{"compound": "L12 Ni3Ge", "system": "under uniaxial strain of +1.6% in the [111] direction", "method": "DFT-PBEsol", "volume [Å³/atom]": 11.0}
{"compound": "zinc-blende GaAs", "space_group": "F-43m", "system": "+2.4% uniaxial strain along [110]", "method": "GFN1-xTB (tight binding)", "volume [Å³/atom]": 24.3, "observed": "unstrained GaAs (F-43m): volume 22.59 Å³/atom (diffraction)"}